DFT results

HfTa2C2 [Immm] by r2SCAN+D3(BJ) → volume 13.5 Å³ per atom
NOP [I212121, no. 24], (010)-plane biaxial strain: +2% by HSE06 → volume 13.2 Å³ per atom
rubidium tellurite [P321, no. 150], (0001)-plane biaxial strain: +0.75% by PBEsol → volume 22.9 Å³ per atom [measured: unstrained Rb2TeO3 (C2/m): volume = 22.73 Å³/atom (diffraction)]
TiSi2-type Al2Ru, at p = 3 GPa by r2SCAN → volume 13.5 Å³ per atom
Ag3VS3Se [R3m] by r2SCAN → volume 27.3 Å³ per atom
CuHfLi3Zn [R3m, no. 160] by N12 → volume 14.5 Å³ per atom
InTi3Zn2 [P4/mmm, no. 123] by r2SCAN+SOC → volume 16.4 Å³ per atom
CdMg5S5Se [P3m1] by r2SCAN → volume 23.7 Å³ per atom
InLaSi2 [P-3m1, no. 164] by PBEsol → volume 22.9 Å³ per atom
ordered W0.25Mo0.75 [C2/m, no. 12] by r2SCAN+rVV10 → volume 15.6 Å³ per atom
CsKCd2SPo2 [Cm], +3.6% biaxial strain in the (001) plane by HSE06 → volume 39.4 Å³ per atom
Zr2AlN [R-3m] by SevenNet-0 (machine-learned potential) → volume 16.7 Å³ per atom
ordered Ba0.5Sr0.5InO3 [Fm-3m, no. 225] by PBEsol → volume 14.6 Å³ per atom
Mo2Ru4Si5Ta [I4/mmm, no. 139] by HSE06 → volume 13.3 Å³ per atom
ordered ZnS0.25Se0.25Te0.5 [I-42m, no. 121] by r2SCAN → volume 24.7 Å³ per atom
LaSrMg4 [F-43m] by PBEsol → volume 28.8 Å³ per atom